Calculated properties

When Ba2Mn2Ni5ZnGe2As2 (space group I4/mmm) is calculated with r2SCAN, the V/N is 18.6 Å³ per atom.

We ran r2SCAN on MgRh3 (space group Imm2) and found that its V/N is 14.1 Å³ per atom.

When the (012) Nb₁₀V₁₄GaSn₇H₂ surface (space group Pmmm, #47) is calculated with r2SCAN, the surface energy per unit area is 1.87 J m⁻².

We ran r2SCAN on LiTcO₃ (space group R3c, #161) and found that its E_form is -1.81 eV atom⁻¹.

When Ti₈N (space group Fm3̄m, #225) is calculated with r2SCAN (remark: the magnetic order is undecided), the net spin moment is 0.00 μ_B/atom.

When NiAl₃SiN₅ (space group Pmna, #53) is calculated with r2SCAN, the computed electronic band gap is 0.66 eV.

When the (0001) NaCdP surface (space group P6₃/mmc, #194) is calculated with r2SCAN, the ionization potential (IP) is 2.72 eV.

We ran r2SCAN on Ba3WP4 (space group Pnma) and found that its V/N is 29.5 Å³ per atom.

When Ba6Hf3TaMoTcO18 (space group Pm) is calculated with HSE06, the computed electronic band gap is 1.20 eV.

When ErRuO₄ (space group P1̄, #2) is calculated with r2SCAN (remark: 4f moments left out), the site magnetic moment (max.) is 1.38 μ_B, the saturation magnetization is 0.00 T and the energetic preference for ferromagnetism over the lowest-lying alternative ordering is -165 meV per magnetic atom.

We ran r2SCAN on Ba₃Mn₄Cd₂As₄ (space group I4/mmm, #139) and found that its bulk modulus B is 42 GPa.

When CaLaThB₃N₆ (space group P1̄, #2) is calculated with an optimally tuned hybrid (PBE-based, with a spin-orbit correction), the min. direct gap minus E_g (optimally tuned hybrid DFT) is 0.04 eV.

When Nb2SeO6 (space group C2) is calculated with r2SCAN+rVV10, the V/N is 13.5 Å³ per atom.

We ran r2SCAN on the (101̄4) AgGaAl₂ surface (space group R3̄m, #166) and found that its electron work function is 4.18 eV.

When AgCuSF6 (space group P1) is calculated with r2SCAN+rVV10, the theoretical density is 4.02 g/cm^3, the formation energy ΔE_cp relative to the most competing phases is 111 meV per atom and the E_coh is 3.29 eV atom⁻¹.

When K2NiO3 (space group C2/c) is calculated with r2SCAN, the net spin moment is 0.00 μ_B/atom.

When Y₂TiAl (space group Fm3̄m, #225) is calculated with r2SCAN, the site magnetic moment (max.) is 1.99 μ_B, the saturation magnetization is 0.00 T, the unsigned degree of spin polarisation at E_F is 0.00 % and the energetic preference for ferromagnetism over the lowest-lying alternative ordering is -47 meV per magnetic atom.

We ran r2SCAN on P₃N₅ (space group P2₁/c, #14) and found that its E_form is -0.37 eV atom⁻¹. Experimentally, P3N5 (phase not stated) has a formation enthalpy of -71.4 kcal/mol (298 K).

We ran r2SCAN+rVV10 on SnS₃ (space group P3̄, #147) and found that its computed minimum direct energy gap is 1.09 eV.

When CaGeO4 (space group P1) is calculated with r2SCAN, the E_form is -2.03 eV atom⁻¹.

We ran r2SCAN on CsSb2Cl7 (space group Pnma) and found that its net spin moment is 0.00 μ_B/atom.

We ran r2SCAN on ScF3 (space group P6322) and found that its bulk modulus B is 43 GPa. In experiments on ScF3 (Pm-3m), the bulk modulus is 60 GPa (powder, high-pressure diffraction in silicone oil).

We ran r2SCAN on W₂Mo₂Mn (space group P4/nmm, #129) and found that its site magnetic moment (max.) is 3.88 μ_B, its saturation magnetization is 0.00 T and its unsigned degree of spin polarisation at E_F is 0.00 %.

When Na₂NiH₆ (space group Fm3̄m, #225) is calculated with r2SCAN, the V/N is 9.6 Å³ per atom.